Computed values

Crystal; Symmetry; Case; Method; Remark; Result; experiment
ordered InSb0.5As0.5; P4/mmm; m/n superlattice, m = 1, n = 1; DFT-PBEsol; -; bulk modulus K 62 GPa; -
germanium phosphide (GeP); -; two-dimensional crystal; DFT (r2SCAN); -; CBM depth below vacuum 4.42 eV; -
CoRhPt4; Cmme; 2 + 2 superlattice; PET-OMat-S (machine-learned potential); -; atomic volume 14.7 Å³ per atom; -
C15 NbCr2; Fd-3m; -; DFT (LDA); -; atomic volume 13.1 Å³ per atom; volume = 14.13 Å³/atom (diffraction)
LaZrScSi; Amm2; m/n superlattice, m = 1, n = 1; DFT-PBEsol; -; E_f -0.43 eV per atom; -
KFeO3; Pm-3m; -; PBEsol+DMFT; -; calculated VBM–CBM gap 0.00 eV; -
CsGdS2; R-3m; -; DFT-PBEsol; -; atomic volume 28.6 Å³ per atom; volume = 29.41 Å³/atom (293 K, diffraction)
Ga6N3P2As; Pm; -; hybrid DFT (HSE06); doubtful: it includes the strain energy of another functional's geometry; E_f -0.30 eV per atom; -
CoVS3; P21/m; -; WC; -; D(E) averaged from about 0.4 eV below to about 0.4 eV above EF 0.552 states/eV per atom; -
Nb5Ru; C2/m; -; SCAN+rVV10; -; D(E) averaged from about 0.4 eV below to about 0.4 eV above EF 0.711 states/eV per atom; -
YInCO; P63mc; -; hybrid DFT (HSE06); -; atomic volume 15.5 Å³ per atom; -
CaAsH; R3m; -; hybrid DFT (HSE06); -; orientationally averaged effective hole mass (harmonic average) 0.263 m_0; -
TiIr; P4/mmm; -; DFT-PBEsol; -; D(E) averaged from about 0.4 eV below to about 0.4 eV above EF 0.922 states/eV per atom; -
B19 WIr; Pmma; -; DFT-PBEsol; -; E_f -0.31 eV per atom; -
Ag2GeSTe2; Cmc21; -; DFT-PBEsol; -; E_f -0.06 eV per atom; -
FeCoRuGe; P3m1; m/n superlattice, m = 3, n = 3; HISS; -; atomic volume 12.4 Å³ per atom; -